| formula | symmetry | case | functional | result | measured |
|---|---|---|---|---|---|
| CdHgTe2 | R3m | - | GGA-PBEsol | volumetric mass density 6.855 g/cc; nearest-neighbor distance averaged over all atoms 2.815 Å; unit-cell edge length a 4.603 Å; cell length c 22.50 Å; average of the 4 shortest interatomic distances from the Te site 2.817 Å | - |
| Fe2N | P-31m | - | GGA-PBEsol | volumetric mass density 7.646 g/cc; nearest-neighbor distance averaged over all atoms 1.894 Å; unit-cell edge length a 4.689 Å; cell length c 4.300 Å; average of the 3 shortest interatomic distances from the Fe site 1.897 Å | a = 4.787, c = 4.42 Å (diffraction); Fe2N (phase not stated): density 7.08 g/cm³ (X-ray density) |
| Li2Cu4BiAsO8 | P4mm | - | GGA-PBE | volumetric mass density 5.620 g/cc; nearest-neighbor distance averaged over all atoms 1.969 Å; unit-cell edge length a 6.845 Å; cell length c 4.288 Å; average of the 4 shortest interatomic distances from the Cu site 1.950 Å | - |
| AgGaSeTe | P4mm | - | GGA-PBEsol | volumetric mass density 7.450 g/cc; nearest-neighbor distance averaged over all atoms 2.893 Å; unit-cell edge length a 3.367 Å; cell length c 7.553 Å; average of the 13 shortest interatomic distances from the Ag site 3.160 Å | - |
| Mo2Cr2CN3 | P-3m1 | - | GGA-PBEsol | volumetric mass density 8.065 g/cc; nearest-neighbor distance averaged over all atoms 2.071 Å; unit-cell edge length a 2.793 Å; cell length c 21.32 Å | - |
| CdGeAs2 | Cm | - | GGA-PBEsol | volumetric mass density 5.404 g/cc; nearest-neighbor distance averaged over all atoms 2.474 Å | CdGeAs2 (chalcopyrite, I-42d): density 5.6 g/cm³ (pycnometric) |
| Zn7S4Se3 | R3m | R3m order with 14% unlike pairs | GGA-PBE | volumetric mass density 4.514 g/cc; nearest-neighbor distance averaged over all atoms 2.393 Å; unit-cell edge length a 3.939 Å; cell length c 67.60 Å | - |
| ScInY2O6 | R3 | - | GGA-PBEsol | volumetric mass density 5.498 g/cc; nearest-neighbor distance averaged over all atoms 2.123 Å; unit-cell edge length a 5.586 Å; cell length c 14.54 Å; average of the 6 shortest interatomic distances from the Y site 2.279 Å | - |
| TaNbC2 | P-6 | - | GGA-PBEsol | volumetric mass density 10.38 g/cc; nearest-neighbor distance averaged over all atoms 2.156 Å; unit-cell edge length a 5.243 Å; cell length c 6.004 Å; average of the 5 shortest interatomic distances from the C site 2.176 Å | - |
| Ca3VS4 | Pm-3m | - | GGA-PBEsol | volumetric mass density 3.042 g/cc; nearest-neighbor distance averaged over all atoms 2.734 Å; unit-cell edge length a 5.467 Å; average of the 6 shortest interatomic distances from the S site 2.734 Å | - |
| Pt2ReGa | Fm-3m | - | GGA-PBEsol | volumetric mass density 17.85 g/cc; nearest-neighbor distance averaged over all atoms 2.693 Å; unit-cell edge length a 6.218 Å; average of the 8 shortest interatomic distances from the Re site 2.693 Å | - |
| HfTi2VS8 | Pmmm | - | GGA-PBE | volumetric mass density 3.968 g/cc; nearest-neighbor distance averaged over all atoms 2.397 Å; unit-cell edge length a 3.462 Å; b-axis length 8.363 Å; cell length c 8.408 Å; average of the 3 shortest interatomic distances from the S site 2.443 Å | - |
| TiZr2N3 | P-3m1 | - | GGA-PBEsol | volumetric mass density 6.858 g/cc; nearest-neighbor distance averaged over all atoms 2.208 Å; unit-cell edge length a 3.149 Å; cell length c 7.680 Å; average of the 6 shortest interatomic distances from the Ti site 2.161 Å | - |
| VS2 | Pa-3 | - | GGA-PBEsol | volumetric mass density 4.025 g/cc; nearest-neighbor distance averaged over all atoms 2.370 Å; unit-cell edge length a 5.748 Å; minimum nearest-neighbour distance for V 2.370 Å | - |
| TiMnO4 | Cmmm | - | GGA-PBE | volumetric mass density 4.586 g/cc; nearest-neighbor distance averaged over all atoms 1.917 Å; unit-cell edge length a 6.394 Å; b-axis length 6.457 Å; cell length c 2.926 Å; average of the 6 shortest interatomic distances from the Ti site 1.963 Å | - |
| Ta7WCN5 | Amm2 | - | GGA-PBE | volumetric mass density 15.25 g/cc; nearest-neighbor distance averaged over all atoms 2.172 Å; unit-cell edge length a 6.237 Å; b-axis length 6.200 Å; cell length c 8.633 Å; first-shell ⟨d⟩ at the Ta site 2.194 Å | - |
| Mn3Co3S8 | R-3m | - | GGA-PBE | volumetric mass density 4.574 g/cc; nearest-neighbor distance averaged over all atoms 2.202 Å; unit-cell edge length a 6.725 Å; cell length c 16.63 Å; average of the 4 shortest interatomic distances from the S site 2.291 Å | - |
| PtPdSi | I-4m2 | - | GGA-PBEsol | volumetric mass density 11.97 g/cc; nearest-neighbor distance averaged over all atoms 2.458 Å; unit-cell edge length a 4.043 Å; cell length c 5.594 Å; average of the 4 shortest interatomic distances from the Pd site 2.458 Å | - |
| full-Heusler CrCo2Al | - | (001)-plane biaxial strain: +2.4% | GGA-PBEsol | volumetric mass density 7.176 g/cc; nearest-neighbor distance averaged over all atoms 2.456 Å; shortest Co–neighbor distance in the first coordination shell 2.456 Å; longest center-to-vertex distance in the Co coordination polyhedron 2.456 Å; strain along the (001) plane normal -2.955 % | - |
| Y3In2Ga3 | P-6m2 | - | DFT-LDA | volumetric mass density 6.407 g/cc; nearest-neighbor distance averaged over all atoms 3.035 Å; unit-cell edge length a 6.651 Å; cell length c 4.774 Å; average of the 12 shortest interatomic distances from the Y site 3.177 Å | - |
| W2SSe2Te | P3m1 | P3m1 order with 17% unlike pairs | r2SCAN+D3(BJ) | volumetric mass density 9.042 g/cc; nearest-neighbor distance averaged over all atoms 2.526 Å; unit-cell edge length a 3.320 Å; cell length c 26.37 Å | - |
| InAlSe3 | Cm | - | PBE+D3(BJ) | volumetric mass density 5.279 g/cc; nearest-neighbor distance averaged over all atoms 2.533 Å; unit-cell edge length a 6.630 Å; b-axis length 3.828 Å; cell length c 9.389 Å; lattice parameter β (conventional cell) 90.01 degrees | - |
| TaMo | R-3m | - | GGA-PBEsol | volumetric mass density 13.64 g/cc; nearest-neighbor distance averaged over all atoms 2.727 Å; unit-cell edge length a 3.062 Å; cell length c 12.46 Å; average of the 6 shortest interatomic distances from the Ta site 2.727 Å | - |
| Li6ZnCl8 | Fm-3m | - | GGA-PBEsol | volumetric mass density 2.464 g/cc; nearest-neighbor distance averaged over all atoms 2.499 Å; unit-cell edge length a 10.17 Å; average of the 6 shortest interatomic distances from the Zn site 2.447 Å | - |